Simulation summary

monoclinic In<sub>5</sub>BN<sub>6</sub> in Cm; PET-MAD-S 1.6 (machine-learned potential) (remark: without LO-TO splitting); ω<sub>max</sub>(Γ): 1029 cm-1
Cs2AgInCl6 double perovskite in Fm-3m; GGA-PBEsol (remark: without LO-TO splitting); ω<sub>max</sub>(Γ): 276 cm-1; vs lab value: highest zone-centre phonon 298 cm⁻¹ (powder, Raman spectroscopy)
hexagonal ordered Sr<sub>0.5</sub>Ca<sub>0.5</sub>O in P-6m2; GGA-PBE (remark: without LO-TO splitting); ω<sub>max</sub>(Γ): 480 cm-1
wurtzite Si<sub>0.5</sub>Ge<sub>0.5</sub> in P6<sub>3</sub>mc; GGA-PBEsol (remark: without LO-TO splitting); ω<sub>max</sub>(Γ): 404 cm-1; vs lab value: Si0.5Ge0.5 (diamond-type random alloy, Fd-3m): highest zone-centre phonon 490 cm⁻¹ (film, 300 K, Raman scattering)
SrCdF4 in P4/mmm; GGA-PBE (remark: without LO-TO splitting); ω<sub>max</sub>(Γ): 363 cm-1
2H-WSSe in P6<sub>3</sub>mc, (0001) in-plane biaxial strain of +2%, no out-of-plane cell relaxation; PET-OMat-S+D3(BJ) (machine-learned potential) (remark: without LO-TO splitting); ω<sub>max</sub>(Γ): 413 cm-1; vs lab value: WSSe (Janus 2H-type monolayer, P3m1): highest zone-centre phonon 423 cm⁻¹ (monolayer, 10 K, Raman)
trigonal CdMgSSe in P3m1, cell parameters taken from MgZnSSe; MACE-MPA-0 (machine-learned potential) (remark: without LO-TO splitting); ω<sub>max</sub>(Γ): 365 cm-1
BaSrTi2O6 in Fm-3m, -1.5% uniaxial strain along [111]; GGA-PBEsol (remark: without LO-TO splitting); ω<sub>max</sub>(Γ): 798 cm-1
Ge3Si in P3m1; GGA-PBEsol (remark: without LO-TO splitting); ω<sub>max</sub>(Γ): 382 cm-1
3C-SiC; GGA-PBEsol (remark: without LO-TO splitting); ω<sub>max</sub>(Γ): 789 cm-1; vs lab value: highest zone-centre phonon 797.5 cm⁻¹ (3C (zinc blende), 292 K, FTIR reflectance)
hexagonal MoSSe in P-6m2, +4.5% shear deformation between [11-20] and [1-100]; SevenNet-0+D3(BJ) (machine-learned potential) (remark: without LO-TO splitting); ω<sub>max</sub>(Γ): 434 cm-1; vs lab value: MoSSe (Janus 2H-type monolayer, P3m1): highest zone-centre phonon 441 cm⁻¹ (monolayer, 298 K, Raman)
tetragonal NbAs in I4<sub>1</sub>md; GGA-PBEsol (remark: without LO-TO splitting); ω<sub>max</sub>(Γ): 262 cm-1; vs lab value: highest zone-centre phonon 268.2 cm⁻¹ (non-centrosymmetric body-centred tetragonal (NbAs type), single crystal, 300 K, polarized micro-Raman)
rock salt PbSe in Fm-3m; PET-MAD-S 1.6 (machine-learned potential) (remark: without LO-TO splitting); ω<sub>max</sub>(Γ): 47 cm-1; vs lab value: zone-centre TO phonon 44 cm⁻¹ (NaCl type, 77 K)
cubic ordered InSb<sub>0.25</sub>As<sub>0.75</sub> in P-43m, (001) biaxial strain, ε = +1%; GFN1-xTB (tight binding) (remark: without LO-TO splitting); ω<sub>max</sub>(Γ): 218 cm-1
TiSiO4 in P2; MACE-MPA-0 (machine-learned potential) (remark: without LO-TO splitting); ω<sub>max</sub>(Γ): 1044 cm-1
Ga2AlAs2Sb in P3m1; GGA-PBEsol (remark: without LO-TO splitting); ω<sub>max</sub>(Γ): 330 cm-1
rhombohedral Zn<sub>3</sub>Be<sub>2</sub>Se<sub>2</sub>Te<sub>3</sub> in R3m; PET-OMAD-S (machine-learned potential) (remark: without LO-TO splitting); ω<sub>max</sub>(Γ): 533 cm-1
chalcopyrite AlAgSe<sub>2</sub>, (110) in-plane biaxial strain of +3%, no out-of-plane cell relaxation; GGA-PBE (remark: without LO-TO splitting); ω<sub>max</sub>(Γ): 322 cm-1
BaSrZr2O6 in Amm2; r²SCAN (remark: without LO-TO splitting); ω<sub>max</sub>(Γ): 759 cm-1
BaO2 in I4/mmm, on the lattice of SrO2; PBE+D3(BJ) (remark: without LO-TO splitting); ω<sub>max</sub>(Γ): 897 cm-1; vs lab value: unstrained BaO2 (I4/mmm): highest zone-centre phonon 843 cm⁻¹ (powder, Raman)
orthorhombic HfSi<sub>3</sub>C<sub>2</sub>Ge<sub>2</sub> in Pmm2; PET-MAD-S 1.6 (machine-learned potential) (remark: without LO-TO splitting); ω<sub>max</sub>(Γ): 806 cm-1
monoclinic B<sub>4</sub>As<sub>3</sub>Sb in Cm, (001) biaxial strain, ε = -2%; GGA-PBEsol (remark: without LO-TO splitting); ω<sub>max</sub>(Γ): 730 cm-1
C15 Zn<sub>2</sub>Mg; GGA-PBE (remark: without LO-TO splitting); ω<sub>max</sub>(Γ): 264 cm-1
InTaC2 in P63mc; GGA-PBEsol (remark: without LO-TO splitting); ω<sub>max</sub>(Γ): 827 cm-1